Simulation summary

Li2BC in P3m1
functional: r²SCAN
bulk elastic modulus: 88 GPa

YBO3 in P212121
functional: r²SCAN
bulk elastic modulus: 156 GPa
experimental value: YBO3 (monoclinic pseudo-vaterite, C2/c): bulk modulus = 164 GPa (high-pressure powder XRD)